WC gives SnGe [P6_3/mmc] a volume of 24.5 Å³/atom. MACE-MPA-0 (machine-learned potential) predicts that In3NAs2 [P3m1] has a volume of 24.7 Å³/atom. LDA gives ScTlS2 [P6_3/mmc] (+2% (10-10) biaxial strain, out-of-plane dimension fixed) an energy relative to the unstrained cell of 8.033 meV/atom and a mean in-plane stress, positive in tension of 2.851 GPa. In experiments on SrSe (Fm-3m), the volume is 30.23 Å³/atom (diffraction). LDA predicts that rock-salt SrSe [Fm-3m] has a volume of 28.8 Å³/atom. rigid-ion Morse (force field) predicts that BaTiO3 [Amm2] (+2.4% biaxial strain in the (001) plane) (remark: doubtful) has an energy relative to the unstrained cell of 15.11 meV/atom and a mean in-plane stress, positive in tension of 7.598 GPa. PBE gives Y2MnC4 [Ibam] a largest spin moment on one atom of 0.950 μB. WC predicts that PdNi3GeSi [Pmma] (at 6 GPa) has a density of states within about 0.4 eV of the Fermi level of 0.557 states/eV per atom. PW91 gives Ga2AlAs3 [P3m1] a theoretical band gap of 0.50 eV. In experiments on La2CuO4 (Cmce), the volume is 13.58 Å³/atom (diffraction). PBE gives T′-phase lanthanum cuprate a volume of 14.8 Å³/atom. PBEsol gives WMoN2 [P6_3/mmc] a lowest optical phonon at the zone centre (negative if imaginary) of 80.66 cm⁻¹. PBE+U predicts that Tl2Cr3TaO8 [R-3m] has a volume of 14.0 Å³/atom. PBEsol gives YNb [Cm] a theoretical band gap of 0.00 eV. SCAN gives TiNb2TaO8 [Pm] a density of states within about 0.4 eV of the Fermi level of 0.482 states/eV per atom. r²SCAN gives YScV2Si4S4 [I4mm] ((001) biaxial strain, ε = +2.4%) a lattice constant a of 5.046 Å, a lattice constant c of 15.66 Å, a density of 3.966 g/cm³, a mean distance to the nearest neighbour of 2.586 Å, a shortest distance from Si to its first shell of neighbours of 2.508 Å and a longest distance from Si to its first shell of neighbours of 2.635 Å. AM05 gives Mg2GeSnO6 [Cc] (+1.5% (100) biaxial strain, out-of-plane dimension fixed) a mean electron effective mass of 0.36 m_e. PBE+D3(BJ) predicts that TiMo2ReS8 [Imm2] has a longest distance from Ti to its first shell of neighbours of 2.433 Å. PBEsol gives V2CrFe [P4/mmm] a formation energy of -0.19 eV/atom. PBE predicts that BaCaTi2O6 [P4/mmm] has a mean electron effective mass of 0.55 m_e. As measured, unstrained ZnSe (zincblende, F-43m) has a hole mass of 0.6 m_e. PBEsol predicts that 6H-zinc selenide [P6_3mc] (+3% [1-100] uniaxial strain, lateral dimensions fixed) has a hole mass (harmonic mean over directions) of 0.220 m_e, an energy relative to the unstrained cell of 5.761 meV/atom and a uniaxial stress, positive in tension of 3.051 GPa. Measurements on Ag2PbO2 (C2/c) find b = 8.704 Å (crystal structure refinement, on the paper's own axes). r²SCAN gives silver plumbite [C2/c] ((001) biaxial strain, ε = -1.5%) a lattice constant a of 8.543 Å, a lattice constant b of 8.767 Å, a lattice constant c of 6.071 Å, a density of 8.668 g/cm³, a mean distance to the nearest neighbour of 2.124 Å and a shortest distance from Ag to its first shell of neighbours of 2.094 Å. LDA predicts that CuCoAl2 [Fm-3m] has a density of states within about 0.2 eV of the Fermi level of 0.495 states/eV per atom and a mean Fermi velocity of 5.677 10⁵ m/s. PBEsol gives Sr2TiSnO6 [P4/mmm] a formation energy of -2.79 eV/atom. MACE-MPA-0 (machine-learned potential) predicts that HgZnSTe [P-4m2] has an elastic constant C44 of 11.21 GPa, a Poisson's ratio (Hill average) of 0.366, a longitudinal speed of sound in a polycrystal of 3.115 km/s, a transverse speed of sound in a polycrystal of 1.431 km/s and an elastic Debye temperature of 157.8 K. PBEsol gives zinc blende cadmium sulfide [F-43m] (shear strain of +4.5% between the [001] and [110] directions) an energy relative to the unstrained cell of 4.097 meV/atom and a shear stress of 1.175 GPa.